[PBE] C49 TiSi2 [Cmcm]: ΔE_f = -0.6 eV per atom [measured: TiSi2 (Fddd): formation enthalpy -171 kJ/mol, or -0.591 eV/atom (solute-solvent drop calorimetry)]